First-principles data

Crystal  Space group  System  Method  Result  experimental value
Ag2S  Cmcm  -  DFT-r2SCAN  static dielectric constant 12.1  Ag2S (P21/c): static permittivity = 10 (300 K)
alumotantite (AlO4Ta)  -  -  DFT-r2SCAN  highest phonon frequency 870 cm-1; mean phonon frequency 433 cm-1; Debye temperature of the mean phonon frequency 830 K; widest phonon gap 0 cm-1; zero point energy 80.5 meV/atom; isochoric specific heat at 298 K 0.382 J/(g K)  -
Se2Sn  I-42d  -  DFT-HSE06  electronic permittivity 6.56; refractive index 2.56; birefringence 0.124; reflectance below the gap 0.192; electronic polarisability 14.2 Å³ per formula unit  Se2Sn (CdI2 type, P-3m1): size of the birefringence = 0.38 (single crystal, at 1000 nm); Se2Sn (P-3m1): electronic permittivity = 9.4 (along c), refractive index = 2.88 (along c)
costibite (CoSSb)  -  holes  HSE06 with spin–orbit coupling  Seebeck coefficient at 600 K (doping 1e+18 per cm³) 514 μV/K; Seebeck coefficient at 600 K (doping 1e+19 per cm³) 361 μV/K; Seebeck coefficient at 600 K (doping 1e+20 per cm³) 179 μV/K; Seebeck coefficient at 600 K (doping 1e+21 per cm³) 51 μV/K  -